Crystal & Symmetry & Case & Functional & Atomic volume [Å³ per atom] & experiment \\
\hline
rutile HfO2 & P42/mnm & +1.5% biaxial strain in the (001) plane & DFT-LDA & 12.3 & unstrained HfO2 (P21/c): volume 11.53 Å³/atom (diffraction) \\
Pb$_{4}$Cd$_{2}$Se$_{4}$TeS & Amm2 & - & DFT (PBEsol) & 27.1 & - \\